Formula & Symmetry & System & Theory & Remark & Result & experiment \\
\hline
cubic KNb3O3 (211) & Pm-3m, #221 & same orientation, cut at a different position & DFT-r2SCAN & - & specific surface energy 0.03 J/m2 & - \\
TaC/2.5 nm HfO2/0.5 nm SiO2 gate stack with 3 N in the O layer and 4 Ru in the contact atomic layer & - & - & DFT-PBE & - & work per unit area to separate the interface into two free surfaces 4.57 J/m2 & - \\
orthorhombic Rb2ZnO2 & Ibam, #72 & - & DFT-r2SCAN & - & volumetric mass density 4.72 g/cm3; ΔE vs. competing phases 8 meV per atom; crystal binding energy relative to isolated atoms 3.14 eV atom⁻¹ & - \\
monoclinic NbW2ReP6 & Cm, #8 & - & the learned potential PET-MAD, at its own relaxed structure and not DFT's & - & volume after relaxation with a machine learning potential 16.07 Å³/atom; MLIP formation energy (MLIP-relaxed structures) -0.486 eV atom⁻¹; ΔE_MLIP vs. competing phases (all phases MLIP-relaxed) 72 meV per atom & - \\
Ba in GaN & - & - & VASP (PBE+U) & - & energy of the defect level above the VB edge 1.216 eV; hole-capture barrier energy 0.321 eV; DLTS peak position 579 K; radiative electron capture coefficient 0.0803 10⁻¹³ cm³/s & - \\
Si: the Si(001) surface with 2 B, 1 Si and 3 H added, structure 2eefa8 & - & - & our DFT code (PBEsol) & - & energy relative to the starting structure -6.47 eV & - \\
β-Li3N & P63/mmc, #194 & - & DFT-r2SCAN & - & computed band gap E_g 1.80 eV & Li3N (P6/mmm): band gap = 2.2 eV (300 K) \\
LuPtSn & F-43m & (100) surface & r2SCAN+rVV10 & - & specific surface energy 1.58 J/m2 & - \\
orthorhombic RbVO3 & Pbcm, #57 & - & DFT-r2SCAN & - & V/N 17.2 Å³/atom & volume = 17.18 Å³/atom (diffraction) \\
Ru: the Ru(0001) surface with 3 N and 3 H added, and 1 Ru removed, structure 39696c & - & - & DFT-r2SCAN & - & energy relative to the starting structure -0.35 eV & - \\
CrB-type LaGa & - & - & DFT-r2SCAN & - & volumetric mass density 6.18 g/cm3; ΔE vs. competing phases -14 meV per atom; crystal binding energy relative to isolated atoms 4.08 eV atom⁻¹; total density of states (TDOS) at E_F 0.65 per eV per atom & - \\
tetragonal SmNiBi2 & I4/mmm, #139 & - & DFT-r2SCAN & - & formation energy per atom -0.53 eV atom⁻¹ & - \\
0.66 µm, 1×10¹⁵ cm⁻³ doped Al3InP4 layer & - & - & VASP (mBJ) & - & V_(BR) 50.5 V; electron ionisation threshold energy 3.56 eV & - \\
SiC: 4H-SiC with 2 C and 1 O added, and 1 Si removed, structure badfee & - & - & DFT-r2SCAN & - & energy relative to the starting structure -3.03 eV & - \\
ilmenite-type CaSnO3 & - & - & r2SCAN+rVV10 & - & V/N 13.2 Å³/atom & volume = 13.29 Å³/atom (diffraction) \\
monoclinic ZrSeS (100) & P2/m, #10 & - & r2SCAN+rVV10 & - & specific surface energy 0.34 J/m2 & - \\
trigonal InGeAsO6 & P312, #149 & - & r2SCAN+rVV10 & - & net magnetization 0.00 μB per atom & - \\
NV⁻ in diamond with cap Si and back Si at (+0.6, +0.6, 0)% strain & - & - & VASP (PBE) & - & ZFS parameter D 2079 MHz; rhombic zero-field splitting 329 MHz; contact hyperfine parameter a for ¹³C on site C1 97.1 MHz; electron–nuclear dipolar coupling b for the ¹³C nucleus at C1 27.6 MHz & - \\
tetragonal TlGaSe2 & I-4m2, #119 & - & HSE06+D3 & - & computed minimum direct band gap 1.82 eV; volumetric mass density 7.17 g/cm3; ΔE vs. competing phases 50 meV per atom & TlGaSe2 (C2/c): density = 6.4 g/cm³ \\
tetragonal BaGdSb & I4/mmm, #139 & - & r2SCAN+rVV10 & - & formation energy per atom -1.06 eV atom⁻¹ & - \\
MoS2 incorporating 10% WS2 and 10^20.7 tantalum atoms per cm³, grown at 1100 °C with anion share 0.75 under a hydrogen pressure of 10^−2 bar and subsequently heat-treated at 500 °C & - & - & HSE06 defect energies with mass action & hydrogen from H2 or its compound with the anion, whichever gives it the lower chemical potential & log10 hole carrier concentration (cm-3) 20.70; log10 of the solid solubility limit in atoms/cm³ 20.78; supersaturation Δμ -0.0591 eV & - \\
tetragonal HfW2Au & P4/nmm, #129 & - & r2SCAN+rVV10 & - & net magnetization 0.00 μB per atom & - \\
zinc-blende AlAs & F-43m & (110) surface & HSE06, with the vacuum from r2SCAN+rVV10 & - & IP_HSE06 5.79 eV; E_vac − E_CBM (HSE06, most stable face) 3.75 eV & AlAs (F-43m): ionisation energy = 6 eV; AlAs (zincblende, F-43m): electron affinity = 3.5 eV (298 K) \\
orthorhombic La2HfSe5 & Pbam, #55 & - & DFT-r2SCAN & - & volumetric mass density 6.80 g/cm3; ΔE vs. competing phases 21 meV per atom; crystal binding energy relative to isolated atoms 5.39 eV atom⁻¹ & - \\
TmCu4Ag & F-43m & - & DFT-r2SCAN & - & V/N 14.5 Å³/atom & - \\
marcasite-type RuSb2 (110) & Pnnm, #58 & - & DFT-PBE & - & vacuum work function 4.19 eV & - \\
monoclinic Cs8Sb2O9 & C2/m, #12 & - & DFT-r2SCAN & - & V/N 27.2 Å³/atom & - \\
NC–Si–O–Si–H dimers at +1.5% strain & - & - & r2SCAN ΔSCF with a full core hole & - & shift of the nitrogen 1s core level -0.95 eV; 2p core-level shift (CLS) of the left silicon atom 1.47 eV & - \\
CaSiN2 & Pna21 & - & DFT-r2SCAN & - & V/N 12.4 Å³/atom & CaSiN2 (Pbca): volume = 12.11 Å³/atom (150 K, diffraction) \\
monoclinic NbSe2Br2 (001) & C2/m, #12 & - & r2SCAN+rVV10 & - & semi-local DFT ionization potential (IP) 5.35 eV; electron affinity (semilocal DFT) 4.29 eV & - \\
cubic AlAc4Te3 (100) & Pm-3m, #221 & - & r2SCAN+rVV10 & - & specific surface energy 0.61 J/m2 & - \\
tetragonal UAu2Sn & I4/mmm, #139 & - & DFT-r2SCAN & - & V/N 22.2 Å³/atom & UAu2Sn (Fm-3m): volume = 21.10 Å³/atom (diffraction) \\